Simulation summary

At the HSE06 level, YSc2InN4 (P4mm, tetragonal) (-2.25% equibiaxial strain in (001)) shows a calculated direct gap Eg,dir of 1.416 eV.
At the HSE06 level, ZrTi2GeO8 (P2, monoclinic) (uniaxially strained by -1.5% along [010]) shows a calculated direct gap Eg,dir of 4.308 eV.
According to GW (G0W0@PBE), Föppl-structure dilithium peroxide has a calculated direct gap Eg,dir of 5.062 eV. In the lab, it shows an optical gap of 3.0 eV (powder, 295 K, UV/Vis diffuse reflectance).
At the r2SCAN level, Cd2Sn2GeO8 (C2/m, monoclinic) shows a calculated direct gap Eg,dir of 1.315 eV.